| formula | space group | case | method | remark | result | observed |
|---|---|---|---|---|---|---|
| PbHfO3 | R3m | -2.25% biaxial strain in the (0001) plane, other dimensions held | HSE06 hybrid DFT | - | calculated smallest direct gap 4.073 eV; energy relative to the unstrained cell 18.46 meV/atom; mean in-plane stress, positive in tension -9.412 GPa | unstrained PbHfO3 (perovskite, Pbam): band gap 3.4 eV (optical measurement) |
| Ca<sub>3</sub>SrNb<sub>2</sub>O<sub>9</sub> | P-3m1 | - | HSE06 hybrid DFT | - | volume 15 Å³ per atom | - |
| CdZn<sub>3</sub>Se<sub>2</sub>STe | Cm | - | r2SCAN meta-GGA | - | energy of formation -0.7 eV per atom | - |
| Sc<sub>3</sub>VP<sub>4</sub> | P3m1 | - | PET-OMat-S (machine-learned potential) | - | lowest optical phonon at the zone centre (negative if imaginary) 116.1 cm⁻¹ | - |
| Pb<sub>3</sub>CdSe<sub>2</sub>Te<sub>2</sub> | R3m | - | GW (G0W0@r2SCAN) | - | calculated smallest direct gap 1.063 eV | - |
| Ti<sub>2</sub>CN<sub>4</sub> | P-3m1 | - | PET-OMAD-S (machine-learned potential) | - | energy of formation -1.0 eV per atom | - |
| NbWAl | Fmm2 | - | DFT (PBEsol) | - | volume 16 Å³ per atom | - |
| GeSi3 | R3m | - | r2SCAN50 | - | volume 20 Å³ per atom | - |
| TaNb2HfN4 | Pmm2 | on the lattice of TaNb2VN4 | optB88-vdW | - | density of states within about 0.2 eV of the Fermi level 0.370 states/eV per atom | - |
| PdPtZn10 | C2/m | - | PET-OMAD-S (machine-learned potential) | - | transverse speed of sound in a polycrystal 2.080 km/s; elastic Debye temperature 290.3 K | - |
| Fr<sub>3</sub>CsPt<sub>2</sub>H<sub>4</sub> | Amm2 | under biaxial strain of -1.5% in the (100) plane | r2SCAN+SOC | - | energy relative to the unstrained cell 1.485 meV/atom; mean in-plane stress, positive in tension -0.609 GPa | - |
| AlBN2 | R3m | +2% biaxial strain in the (0001) plane | r2SCAN meta-GGA | - | calculated band gap 3.8 eV | - |
| Pd3In | Pm-3m | +2% uniaxial strain along [001] | HSE06 hybrid DFT | without LO-TO splitting | top optical phonon 195 cm⁻¹ | - |
| Ta<sub>3</sub>VMo<sub>2</sub> | P4/mmm | - | r2SCAN meta-GGA | - | resistivity times mean free path, ρλ (along c) 9.239 10⁻¹⁶ Ω m² | - |
| InGa3Al2As6 | Cm | - | HSE06 hybrid DFT | - | mean distance from the As site to its 4 nearest neighbours 2.493 Å | - |
| MoSnO<sub>4</sub> | P2<sub>1</sub>3 | under biaxial strain of -1.5% in the (001) plane | HSE06 hybrid DFT | - | calculated band gap 3.9 eV | - |